B2 VRu in Pm-3m, cubic, -3% (111) biaxial strain | r²SCAN | a-axis lattice constant 2.960 Å | mass density 9.754 g cm⁻³ | average distance from each atom to its closest neighbor 2.527 Å | min. V–1NN distance 2.527 Å | largest V–ligand distance in the first coordination shell 2.671 Å | strain perpendicular to the (111) plane 3.280 % [measured: unstrained VRu (Pm-3m): a = 3.003 Å (polycrystal, X-ray diffraction)]
K<sub>2</sub>Ca<sub>2</sub>BiAs in P4mm, tetragonal, +0.75% (001) biaxial strain | r²SCAN | a-axis lattice constant 5.280 Å | cell parameter along the c axis 8.031 Å | mass density 3.279 g cm⁻³ | average distance from each atom to its closest neighbor 3.179 Å | min. Bi–1NN distance 3.185 Å | largest Bi–ligand distance in the first coordination shell 3.442 Å
B1 zirconium mononitride, -1.5% (111) biaxial strain | r²SCAN | a-axis lattice constant 4.561 Å | mass density 7.369 g cm⁻³ | average distance from each atom to its closest neighbor 2.281 Å | min. N–1NN distance 2.281 Å | largest N–ligand distance in the first coordination shell 2.281 Å | strain perpendicular to the (111) plane 1.350 % [measured: unstrained ZrN (fcc, Fm-3m): a = 4.577 Å; unstrained ZrN (rocksalt, Fm-3m): density 7.3 g/cm³ (X-ray density)]
BSi<sub>2</sub>P in I-42d, tetragonal, pressure: 4 GPa | r²SCAN | a-axis lattice constant 4.913 Å | cell parameter along the c axis 9.757 Å | mass density 2.762 g cm⁻³ | average distance from each atom to its closest neighbor 2.062 Å | min. P–1NN distance 2.270 Å | largest P–ligand distance in the first coordination shell 2.270 Å
1T-palladium ditelluride, -1.5% uniaxial deformation along [0001] | r²SCAN | a-axis lattice constant 4.080 Å | cell parameter along the c axis 5.179 Å | mass density 8.042 g cm⁻³ | average distance from each atom to its closest neighbor 2.720 Å | min. Te–1NN distance 2.720 Å | largest Te–ligand distance in the first coordination shell 2.720 Å [measured: unstrained PdTe2 (Cd(OH)2 (C6) type, P-3m1): density 8.3 g/cm³ (single crystal, X-ray density); unstrained PdTe2 (Cd(OH)2 type, P-3m1): a = 4.037, c = 5.126 Å (293 K, X-ray powder diffraction)]
LuHfGe<sub>4</sub> in Pm, monoclinic | r²SCAN | a-axis lattice constant 3.849 Å | unit-cell parameter b 3.776 Å | cell parameter along the c axis 8.003 Å | mass density 9.471 g cm⁻³ | average distance from each atom to its closest neighbor 2.683 Å | lattice angle β of the conventional cell 103.9 deg
TlSnCl3 in R-3 | rVV10 | a-axis lattice constant 8.051 Å | cell parameter along the c axis 16.92 Å | mass density 4.505 g cm⁻³ | average distance from each atom to its closest neighbor 2.792 Å
antiperovskite lithium oxybromide in Pm-3m, cubic | r²SCAN | a-axis lattice constant 3.953 Å | mass density 3.139 g cm⁻³ | average distance from each atom to its closest neighbor 2.140 Å [measured: a = 4.02 Å (antiperovskite)]
RbNaAu2SeS in Amm2 | HSE | a-axis lattice constant 6.238 Å | unit-cell parameter b 6.428 Å | cell parameter along the c axis 9.131 Å | mass density 5.564 g cm⁻³ | average distance from each atom to its closest neighbor 2.625 Å | average nearest-neighbor distance around Na (CN = 13) 3.716 Å
Au in Fm-3m, +0.75% uniaxial strain along [111] | r²SCAN | a-axis lattice constant 4.123 Å | mass density 18.66 g cm⁻³ | average distance from each atom to its closest neighbor 2.905 Å | min. Au–1NN distance 2.905 Å | largest Au–ligand distance in the first coordination shell 2.927 Å [measured: unstrained Au (Fm-3m): a = 4.072 Å (293 K, diffraction), density 19.3 g/cm³ (pure)]
LaNiO3 in Imma | r²SCAN | a-axis lattice constant 5.381 Å | unit-cell parameter b 7.574 Å | cell parameter along the c axis 5.454 Å | mass density 7.339 g cm⁻³ | average distance from each atom to its closest neighbor 2.026 Å | average nearest-neighbor distance around Ni (CN = 6) 1.922 Å [measured: LaNiO3 (rhombohedral, R-3c): density 7.219 g/cm³]
ordered HgSe<sub>0.75</sub>S<sub>0.25</sub> in Amm2, orthorhombic, pressure: 1 GPa | r²SCAN | a-axis lattice constant 4.332 Å | unit-cell parameter b 10.54 Å | cell parameter along the c axis 10.35 Å | mass density 7.534 g cm⁻³ | average distance from each atom to its closest neighbor 2.587 Å | min. S–1NN distance 2.524 Å
silver aluminium sulfide (AgAlS<sub>2</sub>) in P3m1, trigonal, +1.5% (11-20) biaxial strain | GGA-PBEsol | a-axis lattice constant 3.525 Å | cell parameter along the c axis 6.854 Å | mass density 4.540 g cm⁻³ | average distance from each atom to its closest neighbor 2.404 Å | min. Ag–1NN distance 2.417 Å | largest Ag–ligand distance in the first coordination shell 2.707 Å [measured: unstrained AgAlS2 (chalcopyrite, I-42d): density 3.94 g/cm³; unstrained AgAlS2 (P3m1): a = 3.5, c = 6.84 Å (diffraction)]
Ti5Ru4Al in P4/mmm | r²SCAN | a-axis lattice constant 3.085 Å | cell parameter along the c axis 15.45 Å | mass density 7.573 g cm⁻³ | average distance from each atom to its closest neighbor 2.651 Å
TiNbF6 in Fm-3m | r²SCAN | a-axis lattice constant 8.050 Å | mass density 3.244 g cm⁻³
B3As2Sb in Imm2, +2.4% biaxial strain in the (010) plane | r²SCAN | a-axis lattice constant 3.578 Å | unit-cell parameter b 10.42 Å | cell parameter along the c axis 5.068 Å | mass density 5.344 g cm⁻³ | average distance from each atom to its closest neighbor 2.118 Å | min. B–1NN distance 2.085 Å
BaSrPb2O6 in Imm2 | HSE | a-axis lattice constant 5.977 Å | unit-cell parameter b 8.407 Å | cell parameter along the c axis 6.010 Å | mass density 8.086 g cm⁻³ | average distance from each atom to its closest neighbor 2.239 Å
Ba<sub>2</sub>Zn<sub>3</sub> in C2/m, monoclinic | GGA-PBEsol | a-axis lattice constant 7.497 Å | unit-cell parameter b 10.37 Å | cell parameter along the c axis 4.480 Å | mass density 5.595 g cm⁻³ | average distance from each atom to its closest neighbor 2.888 Å | average nearest-neighbor distance around Zn (CN = 3) 2.569 Å
AcScTeO<sub>6</sub> in P312, trigonal, -1% uniaxial deformation along [0001] | HSE | a-axis lattice constant 5.374 Å | cell parameter along the c axis 5.251 Å | mass density 6.266 g cm⁻³ | average distance from each atom to its closest neighbor 2.010 Å | min. Ac–1NN distance 2.536 Å | largest Ac–ligand distance in the first coordination shell 2.536 Å
ZrCo<sub>3</sub>Al<sub>2</sub> in P4/mmm, tetragonal | r²SCAN | a-axis lattice constant 2.862 Å | cell parameter along the c axis 9.336 Å | mass density 6.989 g cm⁻³ | average distance from each atom to its closest neighbor 2.507 Å
SnBr2 in C2/m | r²SCAN+rVV10 | a-axis lattice constant 13.16 Å | unit-cell parameter b 4.261 Å | cell parameter along the c axis 10.02 Å | mass density 4.940 g cm⁻³ | average distance from each atom to its closest neighbor 2.887 Å | lattice angle β of the conventional cell 91.87 deg [measured: SnBr2 (Pnma): density 4.923 g/cm³]
LaNiGa<sub>3</sub> in I4mm, tetragonal | r²SCAN | a-axis lattice constant 4.279 Å | cell parameter along the c axis 10.23 Å | mass density 7.213 g cm⁻³ | average distance from each atom to its closest neighbor 2.539 Å
moncheite (platinum ditelluride), -1% uniaxial deformation along [11-20] | r²SCAN | a-axis lattice constant 4.045 Å | cell parameter along the c axis 5.558 Å | mass density 9.556 g cm⁻³ | average distance from each atom to its closest neighbor 2.700 Å | min. Pt–1NN distance 2.700 Å | largest Pt–ligand distance in the first coordination shell 2.709 Å [measured: unstrained PtTe2 (CdI2 type, P-3m1): a = 4.01, c = 5.201 Å; unstrained PtTe2 (moncheite, P-3m1): density 10.16 g/cm³]
In<sub>2</sub>Ga<sub>2</sub>Sb<sub>3</sub>As in P3m1, trigonal | r²SCAN | a-axis lattice constant 4.396 Å | cell parameter along the c axis 14.57 Å | mass density 5.511 g cm⁻³ | average distance from each atom to its closest neighbor 2.667 Å | min. Sb–1NN distance 2.654 Å | largest Sb–ligand distance in the first coordination shell 2.833 Å
Ta<sub>2</sub>NiIrPt<sub>2</sub>Zn<sub>2</sub> in C222, orthorhombic, -1.6% (001) biaxial strain | r²SCAN | a-axis lattice constant 5.534 Å | unit-cell parameter b 7.272 Å | cell parameter along the c axis 5.720 Å | mass density 16.36 g cm⁻³ | average distance from each atom to its closest neighbor 2.678 Å | min. Pt–1NN distance 2.666 Å
ScZr<sub>4</sub>Mg in Cmmm, orthorhombic | r²SCAN | a-axis lattice constant 4.703 Å | unit-cell parameter b 14.74 Å | cell parameter along the c axis 4.050 Å | mass density 5.136 g cm⁻³ | average distance from each atom to its closest neighbor 3.068 Å
tantalum arsenide (TaAs) in I4<sub>1</sub>md, tetragonal | r²SCAN | a-axis lattice constant 3.444 Å | cell parameter along the c axis 11.70 Å | mass density 12.25 g cm⁻³ | average distance from each atom to its closest neighbor 2.609 Å | average nearest-neighbor distance around Ta (CN = 6) 2.616 Å [measured: a = 3.435, c = 11.641 Å (body-centred tetragonal NbAs type, literature crystal structure determination)]
ordered ZnS<sub>0.8</sub>Te<sub>0.2</sub> in P3m1, trigonal | HSE | a-axis lattice constant 3.936 Å | cell parameter along the c axis 32.28 Å | mass density 4.468 g cm⁻³ | average distance from each atom to its closest neighbor 2.375 Å | min. Te–1NN distance 2.550 Å | largest Te–ligand distance in the first coordination shell 2.653 Å
In3AlN3P in Cm | r²SCAN | a-axis lattice constant 7.288 Å | unit-cell parameter b 7.156 Å | cell parameter along the c axis 6.061 Å | mass density 5.693 g cm⁻³ | average distance from each atom to its closest neighbor 2.062 Å | lattice angle β of the conventional cell 124.9 deg
GeBi<sub>2</sub>Se<sub>4</sub> in R-3m, rhombohedral, pressure: 1 GPa | r²SCAN+rVV10 | a-axis lattice constant 4.070 Å | cell parameter along the c axis 38.59 Å | mass density 7.255 g cm⁻³ | average distance from each atom to its closest neighbor 2.825 Å | min. Se–1NN distance 2.814 Å | largest Se–ligand distance in the first coordination shell 3.065 Å
LaAuSn in P6<sub>3</sub>mc, hexagonal, -2% (0001) biaxial strain | r²SCAN | a-axis lattice constant 4.665 Å | cell parameter along the c axis 8.348 Å | mass density 9.594 g cm⁻³ | average distance from each atom to its closest neighbor 2.901 Å | min. Sn–1NN distance 2.736 Å | largest Sn–ligand distance in the first coordination shell 2.736 Å [measured: unstrained LaAuSn (LiGaGe-type hexagonal, P63mc): a = 4.738, c = 7.863 Å (single crystal, 296 K, single-crystal XRD)]
SnSiO4 in I-4, at 2.5 GPa | r²SCAN | a-axis lattice constant 4.975 Å | mass density 3.660 g cm⁻³ | average distance from each atom to its closest neighbor 1.675 Å | min. Si–1NN distance 1.623 Å | largest Si–ligand distance in the first coordination shell 1.623 Å | ΔV/V<sub>0</sub> -10.83 %